Simulation summary

TiBeN₂ in P3̄m1, No. 164, (0001) surface / band alignment in G0W0 (on r2SCAN's bands) / E_vac − E_VBM at the G0W0 level: 8.46 eV / E_vac − E_CBM (G0W0, most stable face): 4.83 eV
NbZr₁₁K₂Te₈ in Cmmm, No. 65, (001) surface / r2SCAN / WF: 0.9 eV
Hg₂Ta₂Ti₂C₃ in P3̄m1, No. 164 / r2SCAN+rVV10 / magnetization M: 0.0 μ_B/atom
ordered In₀.₅Al₀.₅Se in I4/mcm, No. 140 / r2SCAN / ΔE_f: -0.8 eV/atom
AlN: AlN with 1 O and 2 Si added, and 2 Al removed, in charge state −2, structure d96a2b / PBEsol / relative energy (starting structure = 0): -0.76 eV
Na3TaI2F6 in P-1, (001) surface / r2SCAN+rVV10 / surface energy γ: 0.2 J m-2
marcasite-type RuAs2 in Pnnm / r2SCAN / computed minimum direct band gap: 0.94 eV
Y₃Si₅/Si interface with 3/3 ML Sn in plane 1 and a doping concentration of 2 × 10²⁰ cm⁻³ / PBE / n-type Schottky barrier height: -0.0105 eV / interfacial work of separation: 2.56 J m-2 / depth of the Fermi level in the slab's own bands: 0.010 eV / log₁₀(p-type contact resistivity ρ_c): -8.03 Ω cm²
Mg₂Pm in Fd3̄m, No. 227 / r2SCAN / ΔE_f: -0.1 eV/atom
hexagonal boron nitride co-doped with carbon at the B(1,2) and N(0,1) sites, oxygen at the N(0,2) site and beryllium at the B(1,1) site under an applied strain of (−0.5, 0)% / HSE06 / zero-phonon line energy: 3.632 eV / total HR factor (S): 1.49 / excited-to-ground-state difference in static dipole moment (Δμ): 3.43 D / triplet energy E_T: 3.03 eV
Ni₃Pr₂Ge₅ in Ibam, No. 72, hydrogen at an interstitial site / r2SCAN (remark: 4f moments left out) / binding energy for single-H insertion: -0.55 eV / change in cell volume induced by one extra hydrogen atom: 4.6 Å^3 / net cell magnetic moment change ΔM for one added H atom: 0.00 μ_B
Mo₂LuRbO₈ in P3̄m1, No. 164 / r2SCAN / E_ST (electron): 0.70 eV / depth of the electron polaron state below the conduction band minimum: 1.82 eV / E_CBM − E_level for an electron self-trapped on molybdenum: 1.82 eV
KAuI₄O₁₂ in C2, No. 5 / r2SCAN / magnetization M: 0.0 μ_B/atom
NiAs-type PtSb in P6₃/mmc, No. 194 / r2SCAN+rVV10 / magnetization M: 0.0 μ_B/atom
NaIrSe2 in R-3m / r2SCAN / calculated density: 7.56 g/cc / energy above the convex hull of competing phases: 28 meV atom⁻¹ / cohesive energy: 4.03 eV/atom
Nb3Se2S4 in P-6m2 / PBE / computed band-gap energy: 0.0 eV
Zn₄Ni₃Co₂ in P2/m, No. 10, (001) surface / RPBE / hydrogen adsorption energy calculated with the RPBE functional: -0.42 eV
Sc/AlN (12 ML)/GaN at +0.5% strain with In in channel plane 3 / PBE (remark: planes in order from the GaN) / 2DEG sheet density: 42.7 10¹²/cm² / mean height of the potential barrier: 1.24 eV / smallest out-of-plane buckling of a nitride atomic layer: 0.56 angstrom / depth of the two-dimensional electron gas: 5.64 angstrom / subband splitting ΔE: 0.960 eV
BaLaNi2C4 in Amm2, (101) surface, no spin / r2SCAN / surface energy γ: 1.0 J m-2
TaLaC₂ in C2/m, No. 12 / r2SCAN / magnetization M: 0.0 μ_B/atom
lead(II) oxide in P6₃mc, No. 186 / r2SCAN+rVV10 / mean atomic volume: 21 Å^3/atom [observed: PbO (P4/nmm): volume 19.67 Å³/atom (182 K, diffraction)]
Li2BeSiO4 in Pc / DD-r2SCANH / E_g^dir − E_g (DD-r2SCANH): 0.29 eV
ordered BSe₀.₅S₀.₅ in P2/m, No. 10 / r2SCAN+D4 / calculated density: 3.66 g/cc / energy above the convex hull of competing phases: 13 meV atom⁻¹
RaHfS3 in Pm-3m / r2SCAN+rVV10 / ΔE_f: -2.1 eV/atom